Calculated properties

At the DFT (r2SCAN) level, Tl<sub>2</sub>ZnSnS<sub>4</sub> (space group I-42m) shows an atomic volume of 25.1 A^3/atom.
At the DFT (r2SCAN) level, the (3 0 1) facet of Li<sub>4</sub>Ag<sub>4</sub>In (space group I4/mmm) shows an E<sub>surf</sub> of 0.75 J m-2.
According to DFT (r2SCAN), the (1 1 1) facet of W<sub>3</sub>Fe<sub>3</sub>C (space group Fd-3m) (remark: on the W side of (111), next to Fe and W) has an E<sub>ads</sub>(dissociated H<sub>2</sub>, adjacent fragments, r2SCAN) of -1.14 eV.
At the DFT (r2SCAN) level, a neutral vacant O site in RbV<sub>4</sub>O<sub>8</sub> (space group I4/m) shows a change in net magnetic moment per vacancy of 2 μB.
According to the study of adsorption in HSE06+D4 (starting from r2SCAN's structures), the (0001) facet of ilmenite-type ZnSnO<sub>3</sub> (slab: large) has a HSE06-D4 adsorption energy of OH of 2.32 eV.
According to the study of doping limits (r2SCAN+rVV10, against HSE06's band edges), CdGaSbTe (space group R3m) has a p-type pinning energy relative to the VBM of -0.05 eV and an n-type Fermi-level pinning position below the conduction band edge of -0.37 eV.
According to DFT (r2SCAN), SrCuScS3 (space group Cmcm) has a clamped-ion permittivity ε<sub>∞</sub> computed with the r2SCAN functional of 6.82.
At the DFT (r2SCAN) level, Ti<sub>4</sub>Ni<sub>2</sub>O (space group Fd-3m) shows a K<sub>0</sub> of 170 GPa.
At the DFT (r2SCAN) level, AgCuCdGeSe<sub>4</sub> (space group I-4) shows a magnetic moment of 0.00 μB/atom.
At the DFT (r2SCAN) level, ordered MgSe<sub>0.2</sub>S<sub>0.8</sub> (space group R-3m) shows a density of 3.01 g/cm^3, a signed distance to the hull of all other phases (positive above) of 11 meV per atom and an atomization energy per atom of 3.92 eV/atom.
According to r2SCAN+rVV10, PdB<sub>12</sub>S<sub>11</sub>O<sub>54</sub> (space group P1) has a magnetic moment of 0.00 μB/atom.
According to r2SCAN+rVV10, LiAgGa<sub>2</sub>Te<sub>4</sub> (space group I-4) has an atomic volume of 29.7 A^3/atom.
At the DFT (r2SCAN) level, Ac<sub>2</sub>RuO<sub>6</sub> (space group P2<sub>1</sub>/c) shows a K<sub>0</sub> of 77 GPa.
At the DFT (r2SCAN) level, the (0 1 -1) facet of BaLa<sub>17</sub>Sc<sub>6</sub>O<sub>36</sub> (space group P1) shows an E<sub>surf</sub> of 1.03 J m-2.
According to DFT (r2SCAN), the (2 0 -1) facet of Hf<sub>2</sub>MnSi<sub>2</sub> (space group C2/m) has a WF of 3.72 eV.
According to DFT (r2SCAN), the (0 0 1) facet of Ba<sub>3</sub>FeNb<sub>2</sub>O<sub>9</sub> (space group P-3m1) has an E<sub>surf</sub> of 0.89 J m-2.
At the hybrid DFT (HSE06) level, Mg<sub>5</sub>CdO<sub>6</sub> (space group C2/m) shows a calculated lowest direct bandgap of 5.01 eV.
According to DFT (r2SCAN), Tm4Co2Cd3 (space group P2/m) (remark: 4f levels left out) has a calculated E<sub>gap</sub> of 0.00 eV.
At the RPBE level, the (0 1 0) facet of Mg<sub>2</sub>ZrIr<sub>3</sub> (space group Cmmm) shows a H adsorption energy (RPBE) of -0.80 eV.
According to RPBE, the (1 1 1) facet of Tb<sub>4</sub>AgGa<sub>12</sub> (space group Im-3m) has a RPBE molecular adsorption energy of N<sub>2</sub> of -0.27 eV.
At the hybrid DFT (HSE06) level, LiMgVO4 (space group Cmcm) shows a calculated E<sub>gap</sub> of 5.04 eV. As measured, it has a band gap of 3.43 eV (powder, UV-Vis diffuse reflectance).
According to hybrid DFT (HSE06), Ba<sub>24</sub>Mn<sub>7</sub>SiO<sub>40</sub> (space group I-4m2) has a calculated E<sub>gap</sub> of 2.80 eV.
According to r2SCANh, In15AlSb16 (space group Cm) has a density of 5.58 g/cm^3 and a signed distance to the hull of all other phases (positive above) of 11 meV per atom.
At the r2SCAN+rVV10 level, the (0 1 0) facet of PtGa<sub>15</sub>Ge<sub>4</sub>Sb<sub>8</sub>Te<sub>4</sub> (space group Cm) shows an E<sub>surf</sub> of 0.69 J m-2.